Rh18Zn11B8 (P4/mbm): theory against experiment

Volume
- expt.: 12.14 Å³/atom (diffraction)
- calculated, DFT-r2SCAN: 12.09 Å³/atom